crystal	symmetry	experiment	functional	result
Tl3VO4	Imm2	-	G0W0 from r2SCAN	calculated E_g,dir − E_g (G0W0, no excitonic effects) 0.19 eV
CoO(OH)	P21/c	CoO(OH) (P63/mmc): volume 7.77 Å³/atom (diffraction)	r2SCAN+U+rVV10	cell volume per atom 7.8 Å³/atom
TlSiBO4	R-3	-	PBE	density 4.55 g/cm3; ΔE vs. competing phases 22 meV atom⁻¹; cohesion energy 5.84 eV atom⁻¹
L21 Ni2MnGa	-	Ni2MnGa (phase not stated): band gap 0 eV (metallic, no gap)	r²SCAN	calculated energy band gap 0.00 eV
GdAsO4 (gadolinium orthoarsenate)	Cmcm	-	r2SCAN+rVV10	cell volume per atom 13.4 Å³/atom
Zn4N2ICl	Pc	-	PBE	net spin moment 0.00 μB/atom
La2MnH7	P3m1	-	PBE	calculated smallest direct band-gap energy E_g,dir 1.15 eV
LaGdAu	I4mm	-	r²SCAN	formation energy -0.58 eV atom⁻¹